[MACE-MPA-0 (machine-learned potential)] ZrSi3C4 (space group P3m1, trigonal): volume = 12 Å³ per atom
[PBE] rhombohedral perovskite potassium niobate, -2.4% axial strain in the [11-20] direction: volume = 13 Å³ per atom [measured: unstrained KNbO3 (P4mm): volume = 12.98 Å³/atom (diffraction)]